According to HSE06@PBE, the (1 1 1) cubic dimagnesium germanide surface (3.7 Å thick layer) has a calculated bandgap energy of 1.22 eV. Measurements on bulk Mg2Ge (Fm-3m) find a band gap of 0.55 eV (polycrystal, thermal gap, extrapolated to 0 K).

At the HSE level, KZnAs in P63/mmc shows a calculated largest spacing between adjacent energy levels near the Fermi level of 1.300 eV and a calculated electronic gap between occupied and empty levels of 1.300 eV.

At the rev-vdW-DF2 level, a freestanding sheet of boron nitride in P-6m2 (3L) shows an ionisation energy of 5.95 eV.

At the GGA-PBE level, the (10-10) h-magnesia surface (12.2 Å thick layer) shows an electron affinity of 2.21 eV. Experimentally, MgO (Fm-3m) has an electron affinity of 1 eV.

At the MEAM (force field) level, a neutral Ir self-interstitial in hcp iridium (36-atom supercell, elemental reference states) shows an energy of formation of 18.00 eV.

According to GGA-PBE, NbPdSi in Pnma has a lattice parameter along the a axis of 6.483 Å, a lattice parameter b of 3.776 Å, a length of lattice vector c of 7.497 Å, a mass per unit volume of 8.231 g/cc, an average nearest-neighbor distance of 2.519 Å and a separation of the closest pair of atoms of 2.428 Å. Experimentally, it has a = 6.43, b = 3.767, c = 7.444 Å (Guinier powder X-ray diffraction, on the paper's own axes).

According to PBE+D3(BJ), Sb at the S position in vanadium(IV) sulfide in P-3m1 (doped with 25% antimony) has a lattice parameter along the a axis of 3.167 Å, a length of lattice vector c of 6.052 Å, an average distance from the impurity site to the 3 nearest atoms of 2.813 Å and a ΔV/V (per-atom volumes) of 9.956 %.

At the r2SCAN+D3(BJ)-ATM level, the (11-20) MgZnO2 surface in R-3m (6.0 Å thick layer) shows a specific surface energy of 2.20 J/m².

According to GGA-PBE, a sheet of GaS has an ionisation energy of 6.29 eV.

According to GGA-PBEsol, the (0 1 0) SnSiO4 surface in P21212 (9.8 Å thick layer) has an electron affinity of 5.25 eV.

According to r²SCAN, the (0 0 1) Ni3In2Bi2 surface in C2/m (5.1 Å thick layer) has a specific surface energy of 0.71 J/m².

At the GGA-PBE level, hexagonal dilithium peroxide shows a static dielectric constant κ of 10.1.

According to GGA-PBEsol, a (001) film of LiF (about 10 Å thick) has a calculated minimum direct band gap of 7.050 eV.

At the GGA-PBEsol level, ZrTi3Co4Sb4 in P-43m shows a hole conductivity effective mass (directional harmonic mean) of 1.257 m_0, a Hill-averaged shear modulus GH of 82.14 GPa, an E_VRH of 209.3 GPa, a largest normal-mode wavenumber at the simulation cell's Brillouin-zone center of 288.9 cm-1, a mixing energy relative to TiCoSb and ZrCoSb in the F-43m structure of 14.39 meV atom⁻¹ and a ν_VRH of 0.274.

According to GGA-PBEsol, a freestanding sheet of Hf2Zr2Se3S5 has an ionisation energy of 6.00 eV.

At the GGA-PBE level, a sheet of MnP2SnSe6 shows a largest on-site spin moment of 4.032 Bohr magnetons.